Calculated properties

MACE-MPA-0 (machine-learned potential) run on Cu6TaVSe8 (P-4m2), -2% biaxial strain in the (001) plane finished: volume per atom = 22 Å3/atom
r2SCAN run on LaScSi2O7 (C2), +2.4% biaxial strain in the (010) plane, other dimensions held finished: harmonic mean of the directional hole effective masses = 2.525 m_0, E(ε) − E(0) = 15.06 meV atom⁻¹, average in-plane stress (tensile positive) = 7.901 GPa
PBEsol+D3(BJ) run on ordered Sn0.5Si0.5Pb4 (Cm) finished: formation energy from the elements = 0.4 eV/atom
PBEsol run on Cd (Fm-3m) (remark: doubtful) finished: average v_F = 14.53 10⁵ m/s
rev-vdW-DF2 run on ordered W0.5Mo0.5Te2 (P-6m2) finished: lowest zone-centre optic mode frequency (negative when imaginary) = 23.71 cm⁻¹
PBE+D3(BJ) run on orthorhombic S2Si (Ibam), -0.75% strain applied along the [010] axis finished: harmonic mean of the directional hole effective masses = 1.516 m_0, E(ε) − E(0) = 0.030 meV atom⁻¹, σ_uniaxial (tensile > 0) = -0.041 GPa
PBE run on C5Si3Ti2 (R3m) finished: formation energy from the elements = -0.1 eV/atom
SevenNet-0+D3(BJ) (machine-learned potential) run on rhombohedral Ba2BiO6Ta, +0.8% (0001) biaxial strain (remark: without LO-TO splitting) finished: top zone-centre optical mode = 748 cm⁻¹
PET-OMat-S (machine-learned potential) run on O2Ti (Fd-3m) finished: volume per atom = 25 Å3/atom; vs observed: O2Ti (P42/mnm): volume = 10.38 Å³/atom (diffraction)
PBE run on AlCoLa2O6 (P4/mmm), at p = 4 GPa (remark: doubtful) finished: electronic density of states near the Fermi level (within about 0.2 eV) = 0.147 states/eV per atom
PBE run on NbSe4Ti (P-4m2) finished: near-E_F spin polarization = 93.49 %
CHGNet 0.3.0 (machine-learned potential) run on layered Li2MnO3 (C2/m), +1.6% uniaxial strain along [010], other dimensions held finished: E(ε) − E(0) = 1.215 meV atom⁻¹, σ_uniaxial (tensile > 0) = 2.737 GPa
PBE run on cubic Na2S, +1.6% (001) biaxial strain finished: lowest zone-centre optic mode frequency (negative when imaginary) = 175.0 cm⁻¹
PBEsol run on AlMo2N6Zr3 (P3m1), -1.5% strain applied along the [0001] axis finished: volume per atom = 11 Å3/atom
AM05 run on ordered Mg0.6Zn0.4O (R-3m), +3.38% shear, axes [1-100] and [11-20] finished: calculated smallest valence-to-conduction band gap at the same k-point = 2.347 eV
HSE06@PBE run on MoO9W2 (Cmmm), -1% strain applied along the [010] axis finished: calculated smallest valence-to-conduction band gap at the same k-point = 2.614 eV
PBE0 run on F6LaSc (P2/m) finished: calculated smallest valence-to-conduction band gap at the same k-point = 8.030 eV
HSE06@PBE run on β-NNbO, (001)-plane biaxial strain: +3%, cell clamped out of plane finished: calculated electronic band gap = 3.0 eV; vs observed: NNbO (P21/c): optical gap = 2.1 eV (at an unstated temperature, on a film)
HSE06@PBE run on cubic perovskite BaO3Zr, under uniaxial strain of -2.4% in the [110] direction, other dimensions fixed finished: calculated smallest valence-to-conduction band gap at the same k-point = 5.151 eV; vs observed: unstrained BaO3Zr (cubic perovskite, Pm-3m): smallest direct gap = 4.89 eV (UV-visible transmittance)
HSE06@PBE run on Ga2BP3 (Imm2), +3% biaxial strain in the (001) plane, other dimensions held finished: calculated smallest valence-to-conduction band gap at the same k-point = 1.967 eV
PBEsol run on Gd2O2Se (P-3m1), +1.5% uniaxial strain along [0001], other dimensions held finished: maximum site-projected spin moment = 6.785 μ_B, E(ε) − E(0) = 2.303 meV atom⁻¹, σ_uniaxial (tensile > 0) = 2.777 GPa
r2SCAN run on cubic perovskite FeLaO3, at p = 5 GPa finished: electronic density of states near the Fermi level (within about 0.2 eV) = 0.317 states/eV per atom, near-E_F spin polarization = -40.49 %
PBEsol run on CdSeTe2Zn2 (Cm), (010)-plane biaxial strain: +2.4%, cell clamped out of plane finished: harmonic mean of the directional hole effective masses = 0.136 m_0, E(ε) − E(0) = 11.32 meV atom⁻¹, average in-plane stress (tensile positive) = 2.580 GPa
r²SCAN+D3(BJ) run on AsIMgZn (P3m1) finished: calculated smallest valence-to-conduction band gap at the same k-point = 0.887 eV